Computed values

Crystal & Space group & Functional & Remark & Result & expt. \\
\hline
O8 Te2 Tl2 U1 & P1̄ & DFT-HSE06 & - & theoretical min. direct gap 3.30 eV; theoretical band gap including spin-orbit coupling 3.13 eV; theoretical direct band gap with SOC 3.15 eV & - \\
hexagonal K$_6$MgO$_4$ & P6$_3$mc & DFT-HSE06 & - & theoretical min. direct gap 3.14 eV; theoretical band gap including spin-orbit coupling 3.14 eV & - \\
Ba2 Ga1 P1 Sn1 & P2₁/m & DFT-HSE06 & - & theoretical min. direct gap 0.59 eV; theoretical band gap including spin-orbit coupling 0.23 eV; theoretical direct band gap with SOC 0.60 eV & - \\
rhombohedral Ag$_2$CdMnBr$_6$ & R3 & DFT-HSE06 & - & theoretical min. direct gap 2.79 eV & - \\
monoclinic PaIBr & C2/m & DFT-HSE06 & - & theoretical min. direct gap 0.52 eV & - \\
BaLa2Te4 & Pnma & DFT-HSE06 & - & theoretical min. direct gap 1.40 eV; theoretical band gap including spin-orbit coupling 1.20 eV; theoretical direct band gap with SOC 1.20 eV & - \\
BaGeRuO6 & P312 & DFT-HSE06 & - & theoretical min. direct gap 1.72 eV & - \\
Y3SbS6 & Cmc21 & DFT-HSE06 & - & theoretical min. direct gap 1.82 eV; theoretical band gap including spin-orbit coupling 1.62 eV; theoretical direct band gap with SOC 1.80 eV & - \\
monoclinic BiSnS$_2$Cl & C2/m & DFT-HSE06 & - & theoretical min. direct gap 1.33 eV; theoretical band gap including spin-orbit coupling 0.63 eV; theoretical direct band gap with SOC 0.89 eV & - \\
C18H34MgN4O14 & P-1 & r²SCAN+rVV10 & - & theoretical min. direct gap 3.42 eV & - \\
monoclinic C$_{14}$H$_9$F$_5$N$_2$O$_2$ & P2$_1$ & r²SCAN+rVV10 & - & theoretical min. direct gap 4.06 eV & - \\
tetragonal BiPaSi$_2$O$_8$ & I$\bar{4}$m2 & DFT-HSE06 & - & theoretical min. direct gap 3.63 eV; theoretical band gap including spin-orbit coupling 3.31 eV; theoretical direct band gap with SOC 3.38 eV & - \\
monoclinic Ba$_3$Fe$_2$ScO$_8$ & P2/c & DFT-HSE06 & - & theoretical min. direct gap 0.15 eV & - \\
monoclinic Lu$_2$MnTiO$_6$ & P2$_1$/c & DFT-HSE06 & - & theoretical min. direct gap 3.16 eV & - \\
triclinic FeTe$_6$O$_{13}$ & P$\bar{1}$ & DFT-HSE06 & - & theoretical min. direct gap 2.58 eV; theoretical band gap including spin-orbit coupling 2.51 eV & - \\
tetragonal Li$_2$CaSiSe$_4$ & I$\bar{4}$2m & DFT-r2SCAN & - & theoretical min. direct gap 2.27 eV & - \\
monoclinic CsYTiS$_4$ & P2$_1$/m & DFT-HSE06 & - & theoretical min. direct gap 3.11 eV; theoretical band gap including spin-orbit coupling 3.09 eV & - \\
monoclinic TlS$_2$AtO$_8$ & C2/m & DFT-HSE06 & - & theoretical min. direct gap 3.98 eV; theoretical band gap including spin-orbit coupling 3.86 eV; theoretical direct band gap with SOC 3.89 eV & - \\
C6H3KN8O9 & P-1 & DFT-HSE06 & - & theoretical min. direct gap 3.08 eV; theoretical band gap including spin-orbit coupling 3.06 eV & - \\
monoclinic rubidium tetrachloroaurate(III) & C2/c & GW (G₀W₀@r²SCAN) & - & theoretical min. direct gap 4.38 eV; QP weight at the VBM 0.75; quasiparticle weight at the conduction band minimum 0.78; theoretical band gap including spin-orbit coupling 4.24 eV; theoretical direct band gap with SOC 4.32 eV & optical gap = 2.37 eV (layered ABX4 type, monoclinic, powder absorption spectroscopy) \\
monoclinic FrKSnO$_3$ & C2/c & DFT-HSE06 & - & theoretical min. direct gap 3.50 eV; theoretical band gap including spin-orbit coupling 3.36 eV; theoretical direct band gap with SOC 3.36 eV & - \\
CrSbBr6 & C2 & DFT-HSE06 & - & theoretical min. direct gap 2.33 eV; theoretical band gap including spin-orbit coupling 2.20 eV & - \\
orthorhombic Fr$_2$CrS$_2$ & Ibam & r²SCAN+rVV10 & - & theoretical min. direct gap 0.87 eV; theoretical band gap including spin-orbit coupling 0.81 eV & - \\
SmAsO4 & I41/amd & DFT-HSE06 & 4f levels left out & theoretical min. direct gap 6.09 eV & - \\
tetragonal Zn$_2$GeSiAs$_4$ & I$\bar{4}$ & DFT-HSE06 & - & theoretical min. direct gap 1.52 eV; theoretical band gap including spin-orbit coupling 1.34 eV & - \\
tetragonal magnesium germanium diarsenide & I$\bar{4}$2d & DFT-HSE06 & - & theoretical min. direct gap 1.51 eV; theoretical band gap including spin-orbit coupling 1.46 eV & - \\
HfZrSi2O8 & I-4m2 & DFT-HSE06 & - & theoretical min. direct gap 6.93 eV; theoretical band gap including spin-orbit coupling 6.54 eV; theoretical direct band gap with SOC 6.93 eV & - \\
Cu2Zn3(SO4)2(OH)6·4H2O & P-1 & DFT-r2SCAN & - & theoretical min. direct gap 1.93 eV & - \\
monoclinic C$_{15}$H$_{14}$BrNO & C2 & r²SCAN+rVV10 & - & theoretical min. direct gap 2.98 eV & - \\
CuV2(P2O7)2 & P21/c & r²SCAN+U & - & theoretical min. direct gap 0.60 eV & - \\
trigonal Ra$_3$MgTaNbO$_9$ & P3m1 & DFT-HSE06 & - & theoretical min. direct gap 4.64 eV; theoretical band gap including spin-orbit coupling 4.44 eV; theoretical direct band gap with SOC 4.44 eV & - \\
PbCuCmSe3 & Cmcm & DFT-HSE06 & - & theoretical min. direct gap 2.08 eV; theoretical band gap including spin-orbit coupling 1.64 eV & - \\